Relaxed structures from a DFT study of interstitial Co in GeSe (Pnma)

They can include metastable forms and reference structures, such as a clean host or a free molecule. Learned potentials proposed many of the starting structures, and made any amorphous part.

A periodic cell (CoGe24Se24, charge +1), relaxed in HSE06:
49
Lattice="0 -3.7969 -9.0978 0 -11.3908 0 -10.9665 0 -4.5489" pbc="T T T"
Se -9.436 -8.498 -11.578
Se -9.318 -4.682 -11.554
Se -9.397 -12.314 -11.473
Ge -6.942 -8.461 -10.899
Ge -6.857 -4.664 -10.884
Ge -7.043 -12.28 -10.785
Ge -1.395 -12.432 -9.631
Ge -1.454 -8.514 -9.576
Ge -1.51 -4.624 -9.638
Se -7.218 -10.39 -9.22
Se -7.222 -6.593 -9.226
Se -7.186 -2.78 -9.191
Se -3.833 -12.405 -8.996
Se -3.921 -4.808 -9.012
Se -3.869 -8.593 -8.919
Ge -9.623 -6.607 -8.523
Ge -9.639 -10.516 -8.438
Ge -9.632 -2.739 -8.379
Ge -4.212 -2.935 -7.385
Ge -4.042 -10.509 -7.292
Ge -4.085 -6.816 -7.086
Se -9.247 -8.527 -6.899
Se -1.541 -6.611 -6.856
Se -9.013 -12.279 -6.759
Se -1.563 -10.603 -6.837
Se -9.191 -4.712 -6.838
Se -1.785 -2.886 -6.664
Ge -6.744 -8.43 -6.316
Ge -6.688 -4.706 -6.175
Ge -6.244 -12.332 -5.995
Ge -0.723 -8.588 -5.44
Ge -1.331 -4.792 -5.06
Ge -1.477 -12.369 -5.007
Se -3.685 -8.587 -4.932
Se -6.963 -10.238 -4.538
Se -7.129 -6.669 -4.533
Se -7.081 -2.853 -4.472
Se -3.838 -4.843 -4.446
Se -3.969 -12.337 -4.35
Ge -9.628 -2.701 -4.224
Ge -9.527 -10.392 -4.108
Ge -9.664 -6.684 -4.129
Co -5.551 -8.591 -3.453
Ge -3.946 -6.929 -3.143
Ge -4.191 -2.918 -2.728
Ge -4.447 -10.441 -2.463
Se -1.885 -10.368 -2.301
Se -1.739 -6.689 -2.156
Se -1.722 -2.837 -2.151

A periodic cell (CoGe24Se24, charge +1, net moment 2 μB), relaxed in HSE06:
49
Lattice="0 -3.7969 -9.0978 0 -11.3908 0 -10.9665 0 -4.5489" pbc="T T T"
Ge -9.674 -14.198 -13.107
Se -9.308 -8.512 -11.484
Se -9.285 -4.703 -11.468
Se -9.476 -12.319 -11.377
Ge -6.846 -8.492 -10.832
Ge -6.834 -4.657 -10.816
Ge -7.117 -12.3 -10.643
Ge -1.361 -12.375 -9.576
Ge -1.355 -8.566 -9.584
Ge -1.384 -4.77 -9.57
Se -7.172 -6.588 -9.178
Se -7.261 -10.375 -9.108
Se -7.233 -2.803 -9.06
Se -3.815 -12.392 -9.01
Se -3.811 -8.623 -9.036
Se -3.836 -4.8 -9.035
Ge -9.639 -6.575 -8.567
Ge -9.713 -10.432 -8.49
Ge -9.686 -2.835 -8.409
Ge -4.15 -2.91 -7.359
Ge -4.079 -10.504 -7.328
Ge -4.08 -6.731 -7.346
Se -9.35 -8.481 -6.91
Se -1.569 -6.617 -6.87
Se -9.27 -12.289 -6.787
Se -1.581 -10.525 -6.826
Se -9.227 -4.754 -6.806
Se -1.684 -2.887 -6.732
Ge -6.876 -8.469 -6.369
Ge -6.761 -12.277 -6.237
Ge -6.73 -4.707 -6.205
Ge -1.025 -8.558 -5.296
Ge -1.296 -12.373 -5.079
Ge -1.288 -4.777 -5.095
Se -3.536 -8.563 -4.712
Se -7.188 -10.301 -4.627
Se -7.16 -6.69 -4.572
Se -7.096 -2.796 -4.552
Se -3.783 -12.379 -4.494
Se -3.767 -4.803 -4.496
Ge -9.589 -2.801 -4.078
Ge -9.665 -6.645 -4.02
Co -5.721 -8.615 -3.395
Ge -4.022 -10.42 -2.96
Ge -3.989 -6.755 -2.921
Ge -4.11 -2.908 -2.805
Se -1.669 -10.458 -2.196
Se -1.62 -6.683 -2.172
Se -1.657 -2.877 -2.161

A periodic cell (CoGe24Se24, charge +2, net moment 3 μB), relaxed in HSE06:
49
Lattice="0 -3.7969 -9.0978 0 -11.3908 0 -10.9665 0 -4.5489" pbc="T T T"
Ge -9.694 -14.221 -13.105
Ge -9.748 -10.495 -13.128
Se -9.376 -8.512 -11.53
Se -9.271 -4.716 -11.486
Se -9.434 -12.337 -11.368
Ge -6.876 -8.492 -10.837
Ge -6.812 -4.67 -10.844
Ge -7.096 -12.298 -10.613
Ge -1.355 -8.549 -9.587
Ge -1.382 -4.781 -9.55
Ge -1.377 -12.375 -9.545
Se -7.173 -6.598 -9.19
Se -7.25 -10.374 -9.106
Se -7.216 -2.81 -9.084
Se -3.823 -12.386 -9.001
Se -3.803 -8.601 -9.034
Se -3.839 -4.803 -9.016
Ge -9.628 -6.563 -8.575
Ge -9.712 -10.47 -8.483
Ge -9.688 -2.834 -8.408
Ge -4.151 -2.909 -7.35
Ge -4.08 -10.472 -7.327
Ge -4.094 -6.731 -7.329
Se -9.393 -8.492 -6.923
Se -1.568 -6.609 -6.858
Se -9.212 -12.3 -6.787
Se -1.583 -10.515 -6.826
Se -9.198 -4.755 -6.821
Se -1.693 -2.875 -6.718
Ge -6.946 -8.463 -6.458
Ge -6.684 -12.322 -6.201
Ge -6.69 -4.689 -6.194
Ge -0.715 -8.539 -5.443
Ge -1.325 -12.359 -5.058
Ge -1.295 -4.772 -5.081
Se -7.204 -10.303 -4.662
Se -3.558 -8.589 -4.551
Se -7.22 -6.689 -4.604
Se -3.806 -12.373 -4.486
Se -3.769 -4.815 -4.489
Se -7.105 -2.817 -4.524
Ge -9.63 -2.758 -4.137
Co -5.773 -8.529 -3.545
Ge -4.033 -10.474 -2.869
Ge -3.987 -6.7 -2.857
Ge -4.116 -2.91 -2.802
Se -1.665 -10.474 -2.157
Se -1.665 -2.869 -2.16
Se -1.632 -6.679 -2.147

A periodic cell (CoGe24Se24, charge +3), relaxed in HSE06:
49
Lattice="0 -3.7969 -9.0978 0 -11.3908 0 -10.9665 0 -4.5489" pbc="T T T"
Se -9.411 -8.536 -11.608
Se -9.343 -4.734 -11.546
Se -9.451 -12.364 -11.406
Ge -6.927 -8.512 -10.914
Ge -6.895 -4.708 -10.943
Ge -7.108 -12.346 -10.737
Ge -1.447 -8.549 -9.595
Ge -1.486 -4.724 -9.556
Ge -1.471 -12.374 -9.491
Se -7.194 -6.62 -9.273
Se -7.207 -10.427 -9.218
Se -7.164 -2.833 -9.171
Se -3.925 -4.773 -9.06
Se -3.913 -12.385 -8.973
Se -3.88 -8.575 -9.027
Ge -9.597 -6.593 -8.554
Ge -9.636 -10.509 -8.484
Ge -9.595 -2.83 -8.36
Ge -4.296 -2.909 -7.379
Ge -4.148 -10.458 -7.332
Ge -4.135 -6.694 -7.34
Se -1.639 -10.528 -6.861
Se -9.312 -8.527 -6.927
Se -1.586 -6.562 -6.905
Se -9.073 -12.285 -6.753
Se -9.101 -4.777 -6.81
Se -1.871 -2.865 -6.635
Ge -6.846 -8.476 -6.418
Ge -6.516 -12.318 -6.1
Ge -6.573 -4.725 -6.113
Ge -0.669 -8.523 -5.535
Ge -1.35 -4.781 -5.067
Ge -1.425 -12.311 -5.046
Se -3.706 -8.526 -4.889
Se -7.068 -10.223 -4.571
Se -7.112 -6.807 -4.493
Se -7.084 -2.837 -4.487
Se -3.943 -12.302 -4.387
Se -3.863 -4.818 -4.392
Ge -9.631 -2.759 -4.231
Ge -9.603 -10.419 -4.072
Ge -9.683 -6.765 -4.086
Co -5.681 -8.548 -3.457
Ge -4.042 -10.225 -3.11
Ge -4.039 -6.859 -3.054
Ge -4.174 -2.889 -2.637
Se -1.825 -10.396 -2.188
Se -1.804 -6.733 -2.125
Se -1.7 -2.838 -2.145

A periodic cell (CoGe24Se24, charge +3), relaxed in HSE06:
49
Lattice="0 -3.7969 -9.0978 0 -11.3908 0 -10.9665 0 -4.5489" pbc="T T T"
Se -9.406 -8.516 -11.58
Se -9.354 -4.723 -11.5
Se -9.485 -12.341 -11.422
Ge -6.917 -8.506 -10.879
Ge -6.895 -4.699 -10.9
Ge -7.149 -12.331 -10.715
Ge -1.406 -8.561 -9.58
Ge -1.468 -4.763 -9.55
Ge -1.421 -12.37 -9.503
Se -7.241 -10.414 -9.192
Se -7.201 -6.614 -9.234
Se -3.92 -4.799 -9.081
Se -7.222 -2.817 -9.148
Se -3.877 -12.399 -9.007
Se -3.854 -8.606 -9.035
Ge -9.688 -10.469 -8.491
Ge -9.626 -6.603 -8.543
Ge -9.671 -2.834 -8.407
Ge -4.138 -6.724 -7.353
Ge -4.265 -2.918 -7.401
Ge -4.14 -10.483 -7.342
Se -1.632 -10.53 -6.87
Se -9.311 -8.525 -6.902
Se -1.603 -6.579 -6.908
Se -9.201 -12.288 -6.786
Se -9.165 -4.754 -6.83
Se -1.818 -2.869 -6.703
Ge -6.85 -8.48 -6.357
Ge -6.673 -12.303 -6.176
Ge -6.66 -4.719 -6.149
Ge -0.695 -8.535 -5.517
Ge -1.352 -12.341 -5.087
Ge -1.292 -4.769 -5.11
Se -3.628 -8.506 -4.796
Se -7.156 -10.3 -4.583
Se -7.149 -6.717 -4.518
Se -7.117 -2.814 -4.517
Se -3.865 -12.338 -4.434
Se -3.776 -4.791 -4.428
Ge -9.648 -2.749 -4.178
Ge -9.698 -6.713 -4.1
Ge -9.672 -10.435 -4.05
Co -5.668 -8.565 -3.403
Ge -3.947 -10.286 -3.093
Ge -4.018 -6.765 -2.946
Ge -4.135 -2.898 -2.719
Se -1.707 -10.443 -2.175
Se -1.696 -6.709 -2.126
Se -1.672 -2.859 -2.139

A periodic cell (CoGe24Se24, charge +2, net moment 1 μB), relaxed in DD-RSH-CAM:
49
Lattice="0 -3.7969 -9.0978 0 -11.3908 0 -10.9665 0 -4.5489" pbc="T T T"
Ge -9.71 -14.224 -13.111
Se -9.373 -8.504 -11.508
Se -9.301 -4.717 -11.474
Se -9.497 -12.319 -11.401
Ge -6.879 -8.479 -10.824
Ge -6.836 -4.633 -10.847
Ge -7.153 -12.268 -10.64
Ge -1.343 -8.555 -9.568
Ge -1.341 -12.393 -9.526
Ge -1.369 -4.803 -9.525
Se -7.188 -6.567 -9.188
Se -7.289 -10.359 -9.096
Se -7.251 -2.79 -9.093
Se -3.805 -12.402 -9.022
Se -3.809 -8.619 -9.046
Se -3.846 -4.821 -9.039
Ge -9.65 -6.581 -8.559
Ge -9.764 -10.437 -8.449
Ge -9.735 -2.815 -8.417
Ge -4.19 -2.919 -7.385
Ge -4.106 -10.494 -7.341
Ge -4.136 -6.743 -7.344
Se -1.593 -10.522 -6.867
Se -9.34 -8.479 -6.886
Se -1.594 -6.615 -6.887
Se -9.262 -12.29 -6.769
Se -9.242 -4.736 -6.826
Se -1.709 -2.882 -6.755
Ge -6.863 -8.458 -6.334
Ge -6.719 -12.288 -6.209
Ge -6.729 -4.699 -6.197
Ge -0.773 -8.549 -5.426
Ge -1.263 -12.365 -5.108
Ge -1.238 -4.771 -5.13
Se -7.212 -10.319 -4.611
Se -3.457 -8.599 -4.616
Se -7.223 -6.643 -4.573
Se -3.759 -12.401 -4.496
Se -3.725 -4.822 -4.49
Se -7.122 -2.801 -4.527
Ge -9.746 -6.655 -4.054
Ge -9.644 -2.77 -4.115
Co -5.694 -8.545 -3.407
Ge -3.971 -10.469 -2.916
Ge -3.917 -6.755 -2.926
Ge -4.114 -2.923 -2.804
Se -1.655 -2.881 -2.155
Se -1.618 -10.495 -2.141
Se -1.594 -6.693 -2.128

A periodic cell (CoGe24Se24, charge +2, net moment 3 μB), relaxed in DD-RSH-CAM:
49
Lattice="0 -3.7969 -9.0978 0 -11.3908 0 -10.9665 0 -4.5489" pbc="T T T"
Ge -9.717 -14.211 -13.096
Ge -9.742 -10.437 -13.113
Se -9.343 -8.495 -11.494
Se -9.276 -4.704 -11.472
Se -9.45 -12.317 -11.367
Ge -6.859 -8.485 -10.814
Ge -6.815 -4.65 -10.793
Ge -7.131 -12.29 -10.524
Ge -1.324 -8.555 -9.553
Ge -1.343 -12.39 -9.53
Ge -1.344 -4.811 -9.52
Se -7.187 -6.585 -9.164
Se -3.826 -12.394 -9.054
Se -7.295 -10.342 -9.058
Se -3.81 -8.627 -9.081
Se -3.838 -4.814 -9.074
Se -7.265 -2.813 -9.022
Ge -9.671 -6.537 -8.568
Ge -9.794 -10.45 -8.472
Ge -9.772 -2.827 -8.367
Ge -4.096 -10.495 -7.363
Ge -4.126 -6.74 -7.389
Ge -4.159 -2.92 -7.404
Se -9.451 -8.468 -6.912
Se -1.596 -6.636 -6.89
Se -9.279 -12.284 -6.761
Se -1.585 -10.525 -6.844
Se -9.211 -4.747 -6.79
Se -1.682 -2.885 -6.774
Ge -6.985 -8.452 -6.508
Ge -6.733 -12.318 -6.261
Ge -6.678 -4.657 -6.214
Ge -0.874 -8.557 -5.383
Ge -1.268 -12.387 -5.099
Ge -1.249 -4.78 -5.142
Se -7.224 -10.305 -4.707
Se -7.216 -6.665 -4.639
Se -3.746 -12.407 -4.495
Se -3.481 -8.614 -4.537
Se -3.722 -4.811 -4.496
Se -7.082 -2.789 -4.531
Ge -9.605 -2.775 -4.112
Co -5.8 -8.521 -3.542
Ge -3.961 -10.521 -2.854
Ge -3.902 -6.683 -2.837
Ge -4.081 -2.922 -2.808
Se -1.592 -10.502 -2.14
Se -1.548 -6.681 -2.135
Se -1.614 -2.888 -2.15

A periodic cell (CoGe24Se24, charge +1, net moment 2 μB), relaxed in DD-RSH-CAM:
49
Lattice="0 -3.7969 -9.0978 0 -11.3908 0 -10.9665 0 -4.5489" pbc="T T T"
Ge -9.738 -14.217 -13.118
Se -9.353 -8.502 -11.506
Se -9.316 -4.71 -11.477
Se -9.507 -12.318 -11.387
Ge -6.874 -8.489 -10.841
Ge -6.85 -4.645 -10.839
Ge -7.154 -12.279 -10.628
Ge -1.351 -12.382 -9.573
Ge -1.345 -8.554 -9.597
Ge -1.383 -4.786 -9.57
Se -7.197 -6.584 -9.191
Se -7.305 -10.358 -9.091
Se -3.815 -8.624 -9.059
Se -3.858 -4.797 -9.072
Se -7.28 -2.803 -9.072
Se -3.826 -12.389 -9.05
Ge -9.67 -6.577 -8.577
Ge -9.768 -10.419 -8.488
Ge -9.745 -2.835 -8.433
Ge -4.115 -6.733 -7.368
Ge -4.171 -2.906 -7.395
Ge -4.094 -10.502 -7.345
Se -1.585 -10.527 -6.867
Se -9.373 -8.476 -6.906
Se -1.591 -6.617 -6.902
Se -9.302 -12.297 -6.808
Se -9.261 -4.746 -6.825
Se -1.696 -2.892 -6.77
Ge -6.896 -8.463 -6.368
Ge -6.776 -12.286 -6.25
Ge -6.758 -4.696 -6.223
Ge -0.945 -8.559 -5.353
Ge -1.291 -12.379 -5.112
Ge -1.289 -4.776 -5.128
Se -3.454 -8.585 -4.665
Se -7.25 -10.328 -4.649
Se -7.227 -6.653 -4.598
Se -7.122 -2.794 -4.557
Se -3.779 -12.395 -4.526
Se -3.766 -4.822 -4.522
Ge -9.636 -2.79 -4.106
Ge -9.737 -6.64 -4.044
Co -5.75 -8.57 -3.449
Ge -3.99 -10.457 -2.942
Ge -3.942 -6.75 -2.915
Ge -4.138 -2.921 -2.833
Se -1.628 -10.479 -2.199
Se -1.577 -6.68 -2.178
Se -1.674 -2.88 -2.185

A periodic cell (CoGe24Se24, net moment 1 μB), relaxed in DD-RSH-CAM:
49
Lattice="0 -3.7969 -9.0978 0 -11.3908 0 -10.9665 0 -4.5489" pbc="T T T"
Ge -9.765 -14.21 -13.11
Se -9.316 -8.496 -11.496
Se -9.34 -4.718 -11.484
Se -9.493 -12.297 -11.408
Ge -6.81 -8.486 -10.892
Ge -6.86 -4.668 -10.796
Ge -7.163 -12.325 -10.614
Ge -1.402 -12.374 -9.668
Ge -1.374 -4.685 -9.653
Ge -1.359 -8.555 -9.56
Se -7.158 -6.61 -9.181
Se -3.875 -12.364 -9.071
Se -7.274 -10.377 -9.138
Se -3.807 -4.794 -9.063
Se -3.823 -8.59 -8.978
Se -7.289 -2.817 -9.034
Ge -9.666 -6.615 -8.602
Ge -9.764 -10.409 -8.534
Ge -9.786 -2.858 -8.377
Ge -4.143 -2.906 -7.423
Ge -4.1 -10.496 -7.308
Ge -4.06 -6.747 -7.167
Se -9.346 -8.483 -6.925
Se -1.511 -6.64 -6.882
Se -9.333 -12.272 -6.811
Se -1.592 -10.498 -6.829
Se -9.213 -4.785 -6.804
Se -1.657 -2.839 -6.804
Ge -6.808 -8.485 -6.379
Ge -6.785 -12.318 -6.275
Ge -6.693 -4.713 -6.209
Ge -1.097 -8.548 -5.209
Ge -1.184 -4.745 -5.199
Ge -1.332 -12.34 -5.091
Se -3.663 -8.394 -4.87
Se -7.238 -10.361 -4.669
Se -7.148 -6.696 -4.559
Se -3.697 -4.732 -4.593
Se -3.836 -12.399 -4.549
Se -7.113 -2.793 -4.544
Ge -9.703 -6.604 -4.079
Ge -9.638 -2.825 -4.12
Co -5.601 -8.733 -3.446
Ge -3.967 -6.598 -2.969
Ge -4.101 -2.897 -2.874
Ge -4.254 -10.833 -2.604
Se -1.785 -10.426 -2.313
Se -1.59 -6.646 -2.231
Se -1.639 -2.869 -2.164

A periodic cell (CoGe24Se24, net moment 3 μB), relaxed in DD-RSH-CAM:
49
Lattice="0 -3.7969 -9.0978 0 -11.3908 0 -10.9665 0 -4.5489" pbc="T T T"
Se -9.449 -12.238 -11.461
Se -9.281 -8.47 -11.519
Se -9.392 -4.673 -11.511
Ge -6.781 -8.444 -10.894
Ge -6.974 -4.609 -10.797
Ge -7.161 -12.273 -10.627
Ge -1.458 -8.55 -9.651
Ge -1.227 -4.745 -9.574
Se -7.228 -6.559 -9.202
Se -3.858 -12.405 -9.094
Se -7.272 -10.341 -9.149
Se -3.866 -8.544 -9.002
Se -7.383 -2.769 -9.045
Se -3.679 -4.811 -8.874
Ge -9.701 -6.574 -8.564
Ge -9.766 -10.405 -8.502
Ge -9.861 -2.796 -8.394
Ge -4.068 -10.488 -7.355
Ge -4.057 -2.88 -7.312
Ge -4.042 -6.71 -7.108
Se -1.553 -10.492 -6.896
Se -9.322 -8.46 -6.895
Se -1.512 -6.72 -6.859
Se -9.3 -12.25 -6.8
Se -9.281 -4.721 -6.826
Se -1.564 -2.88 -6.839
Ge -6.838 -8.404 -6.357
Ge -6.734 -12.248 -6.26
Ge -6.737 -4.631 -6.234
Ge -1.336 -12.363 -5.163
Ge -1.186 -8.616 -5.205
Ge -1.309 -4.798 -5.159
Se -3.819 -12.424 -4.837
Se -3.707 -8.552 -4.846
Se -3.768 -4.772 -4.701
Se -7.19 -10.292 -4.639
Se -7.151 -6.581 -4.597
Se -7.123 -2.727 -4.55
Ge -9.722 -10.362 -4.061
Ge -9.661 -6.528 -4.125
Ge -9.634 -2.797 -4.121
Ge -4.053 -6.641 -3.139
Co -5.306 -9.203 -3.047
Ge -4.159 -2.535 -2.719
Ge -4.111 -11.366 -2.514
Se -1.696 -6.663 -2.305
Se -1.721 -10.572 -2.227
Se -1.704 -2.809 -2.18
Ge -1.444 -8.586 -0.627

A periodic cell (CoGe24Se24, charge -1), relaxed in DD-RSH-CAM:
49
Lattice="0 -3.7969 -9.0978 0 -11.3908 0 -10.9665 0 -4.5489" pbc="T T T"
Se -9.264 -8.578 -11.637
Se -9.424 -4.795 -11.606
Se -9.497 -12.355 -11.419
Ge -6.989 -4.692 -10.943
Ge -6.793 -8.58 -10.806
Ge -7.135 -12.29 -10.703
Ge -1.38 -12.327 -9.53
Ge -1.46 -8.504 -9.495
Ge -1.501 -4.768 -9.434
Se -7.217 -6.633 -9.246
Se -4.005 -4.653 -9.224
Se -7.43 -10.414 -9.138
Se -7.293 -2.813 -9.14
Se -3.853 -12.243 -8.971
Se -3.944 -8.571 -9.024
Ge -9.929 -10.521 -8.666
Ge -9.644 -6.627 -8.514
Ge -9.712 -2.749 -8.285
Ge -4.304 -6.554 -7.462
Ge -4.249 -2.823 -7.443
Ge -4.007 -10.335 -7.177
Se -9.339 -8.595 -6.941
Se -1.901 -6.592 -6.938
Se -1.483 -10.517 -6.802
Se -9.174 -4.768 -6.798
Se -1.782 -2.872 -6.794
Se -9.206 -12.429 -6.484
Ge -6.857 -8.579 -6.393
Ge -6.621 -4.729 -6.219
Ge -6.688 -12.349 -6.119
Ge -0.189 -8.658 -5.484
Ge -1.395 -4.851 -5.242
Ge -1.35 -12.407 -5.1
Se -7.171 -6.729 -4.652
Se -3.496 -8.537 -4.621
Se -3.82 -12.333 -4.492
Se -7.155 -10.353 -4.528
Se -3.824 -4.768 -4.481
Se -6.971 -2.898 -4.453
Ge -9.516 -2.771 -4.429
Ge -9.679 -10.442 -4.103
Ge -9.701 -6.741 -4.12
Co -5.717 -8.492 -3.499
Ge -3.992 -6.732 -2.897
Ge -4.015 -10.375 -2.839
Ge -4.142 -2.851 -2.802
Se -1.622 -10.426 -2.145
Se -1.619 -6.604 -2.117
Se -1.691 -2.849 -2.1

A periodic cell (CoGe24Se24, charge -1, net moment 2 μB), relaxed in DD-RSH-CAM:
49
Lattice="0 -3.7969 -9.0978 0 -11.3908 0 -10.9665 0 -4.5489" pbc="T T T"
Se -9.268 -8.59 -11.618
Se -9.415 -4.786 -11.595
Se -9.505 -12.351 -11.419
Ge -6.988 -4.691 -10.917
Ge -6.801 -8.576 -10.795
Ge -7.141 -12.282 -10.682
Ge -1.379 -12.333 -9.541
Ge -1.449 -8.501 -9.48
Ge -1.483 -4.784 -9.427
Se -7.236 -6.634 -9.23
Se -3.989 -4.652 -9.232
Se -7.427 -10.409 -9.116
Se -7.309 -2.805 -9.122
Se -3.858 -12.244 -8.992
Se -3.941 -8.573 -9.031
Ge -9.919 -10.545 -8.673
Ge -9.674 -6.615 -8.51
Ge -9.728 -2.733 -8.293
Ge -4.293 -6.551 -7.467
Ge -4.253 -2.819 -7.458
Ge -4.012 -10.345 -7.191
Se -1.884 -6.586 -6.95
Se -9.375 -8.601 -6.948
Se -1.488 -10.522 -6.811
Se -9.192 -4.751 -6.796
Se -1.791 -2.863 -6.802
Se -9.222 -12.437 -6.474
Ge -6.893 -8.583 -6.412
Ge -6.649 -4.724 -6.232
Ge -6.702 -12.356 -6.123
Ge -0.198 -8.679 -5.47
Ge -1.38 -4.84 -5.255
Ge -1.346 -12.407 -5.105
Se -7.213 -6.718 -4.688
Se -7.18 -10.37 -4.562
Se -3.426 -8.523 -4.599
Se -3.815 -12.321 -4.485
Se -3.801 -4.777 -4.485
Se -6.974 -2.902 -4.449
Ge -9.523 -2.774 -4.408
Ge -9.69 -10.442 -4.096
Ge -9.716 -6.73 -4.124
Co -5.722 -8.499 -3.502
Ge -3.942 -6.712 -2.883
Ge -3.963 -10.379 -2.849
Ge -4.131 -2.857 -2.803
Se -1.598 -10.452 -2.151
Se -1.584 -6.592 -2.108
Se -1.681 -2.857 -2.097

A periodic cell (CoGe24Se24, charge +3, net moment 2 μB), relaxed in DD-RSH-CAM:
49
Lattice="0 -3.7969 -9.0978 0 -11.3908 0 -10.9665 0 -4.5489" pbc="T T T"
Se -9.321 -12.316 -11.524
Se -9.304 -8.505 -11.527
Se -9.293 -4.714 -11.445
Ge -6.839 -4.659 -10.765
Ge -6.742 -12.232 -10.672
Ge -6.706 -8.424 -10.698
Ge -1.479 -12.344 -9.583
Ge -1.479 -8.591 -9.618
Ge -1.488 -4.852 -9.543
Se -7.208 -6.552 -9.076
Se -7.217 -2.769 -9.086
Se -3.928 -12.412 -8.985
Se -7.145 -10.333 -9.042
Se -3.936 -8.611 -9.005
Se -3.929 -4.855 -8.888
Ge -9.594 -10.404 -8.475
Ge -9.673 -6.606 -8.527
Ge -9.655 -2.778 -8.478
Ge -4.167 -10.505 -7.321
Ge -4.169 -6.791 -7.215
Ge -4.173 -2.898 -7.24
Se -1.547 -10.464 -6.962
Se -1.577 -6.597 -6.887
Se -9.379 -4.69 -6.874
Se -1.579 -2.957 -6.853
Se -9.319 -12.285 -6.813
Se -9.358 -8.478 -6.835
Ge -6.851 -8.419 -6.26
Ge -6.788 -12.265 -6.232
Ge -6.843 -4.662 -6.245
Ge -0.484 -8.399 -5.559
Ge -0.443 -12.573 -5.523
Ge -1.238 -4.784 -5.11
Se -7.217 -10.345 -4.595
Se -7.252 -6.559 -4.565
Se -3.739 -4.807 -4.563
Se -7.183 -2.784 -4.567
Se -3.883 -12.331 -4.478
Co -2 -10.559 -4.478
Se -3.77 -8.67 -4.509
Ge -9.707 -10.505 -4.083
Ge -9.748 -6.613 -4.145
Ge -9.67 -2.751 -4.095
Ge -4.723 -10.488 -2.978
Ge -4.165 -6.729 -2.902
Ge -4.211 -2.901 -2.891
Se -1.728 -6.706 -2.186
Se -1.739 -2.881 -2.176
Se -2.013 -10.516 -2.005

A periodic cell (CoGe24Se24, charge +1), relaxed in DD-RSH-CAM:
49
Lattice="0 -3.7969 -9.0978 0 -11.3908 0 -10.9665 0 -4.5489" pbc="T T T"
Ge -9.696 -14.203 -13.094
Ge -9.676 -10.428 -13.103
Se -9.27 -8.501 -11.479
Se -9.26 -4.708 -11.463
Se -9.474 -12.315 -11.36
Ge -6.801 -8.493 -10.827
Ge -6.793 -4.641 -10.805
Ge -7.113 -12.289 -10.617
Ge -1.344 -12.373 -9.58
Ge -1.335 -8.572 -9.585
Ge -1.361 -4.778 -9.565
Se -7.15 -6.585 -9.178
Se -7.258 -10.363 -9.085
Se -3.807 -12.395 -9.02
Se -3.804 -8.626 -9.029
Se -3.827 -4.806 -9.047
Se -7.232 -2.796 -9.043
Ge -9.638 -6.569 -8.591
Ge -9.734 -10.424 -8.501
Ge -9.714 -2.843 -8.414
Ge -4.14 -2.919 -7.366
Ge -4.093 -10.517 -7.325
Ge -4.098 -6.741 -7.338
Se -9.369 -8.467 -6.917
Se -1.583 -6.636 -6.855
Se -9.293 -12.287 -6.795
Se -1.586 -10.519 -6.813
Se -9.235 -4.758 -6.81
Se -1.661 -2.888 -6.753
Ge -6.892 -8.456 -6.397
Ge -6.785 -12.273 -6.27
Ge -6.721 -4.693 -6.22
Ge -1.062 -8.563 -5.252
Ge -1.269 -12.38 -5.08
Ge -1.277 -4.779 -5.106
Se -3.569 -8.591 -4.687
Se -7.207 -10.296 -4.642
Se -7.165 -6.674 -4.592
Se -7.091 -2.784 -4.563
Se -3.764 -12.415 -4.497
Se -3.766 -4.797 -4.51
Ge -9.582 -2.805 -4.076
Co -5.759 -8.559 -3.436
Ge -4.055 -10.468 -2.914
Ge -3.998 -6.742 -2.921
Ge -4.113 -2.918 -2.802
Se -1.661 -10.466 -2.183
Se -1.616 -6.681 -2.183
Se -1.649 -2.888 -2.165

A periodic cell (CoGe24Se24, charge +2, net moment 3 μB), relaxed in DD-RSH-CAM:
49
Lattice="0 -3.7969 -9.0978 0 -11.3908 0 -10.9665 0 -4.5489" pbc="T T T"
Ge -9.733 -14.229 -13.092
Ge -9.788 -10.47 -13.115
Se -9.373 -8.504 -11.509
Se -9.275 -4.72 -11.472
Se -9.463 -12.333 -11.363
Ge -6.867 -8.49 -10.826
Ge -6.805 -4.667 -10.828
Ge -7.13 -12.294 -10.552
Ge -1.326 -8.539 -9.566
Ge -1.344 -12.374 -9.525
Ge -1.354 -4.804 -9.527
Se -7.192 -6.595 -9.178
Se -7.294 -10.349 -9.074
Se -3.799 -8.612 -9.054
Se -7.251 -2.826 -9.051
Se -3.817 -12.387 -9.035
Se -3.837 -4.805 -9.038
Ge -9.665 -6.551 -8.575
Ge -9.784 -10.468 -8.476
Ge -9.747 -2.827 -8.404
Ge -4.152 -2.909 -7.377
Ge -4.078 -10.481 -7.34
Ge -4.101 -6.734 -7.346
Se -9.437 -8.488 -6.921
Se -1.57 -6.619 -6.875
Se -9.257 -12.302 -6.775
Se -1.57 -10.52 -6.843
Se -9.215 -4.743 -6.813
Se -1.679 -2.876 -6.756
Ge -6.98 -8.453 -6.5
Ge -6.704 -12.323 -6.24
Ge -6.69 -4.68 -6.219
Ge -0.751 -8.544 -5.419
Ge -1.28 -12.373 -5.085
Ge -1.261 -4.769 -5.114
Se -7.242 -10.312 -4.703
Se -7.252 -6.666 -4.639
Se -3.762 -12.39 -4.497
Se -3.491 -8.599 -4.509
Se -3.729 -4.811 -4.493
Se -7.097 -2.811 -4.534
Ge -9.629 -2.766 -4.127
Co -5.807 -8.52 -3.557
Ge -3.964 -10.509 -2.839
Ge -3.913 -6.679 -2.819
Ge -4.108 -2.913 -2.816
Se -1.639 -2.876 -2.162
Se -1.59 -10.49 -2.138
Se -1.551 -6.669 -2.138
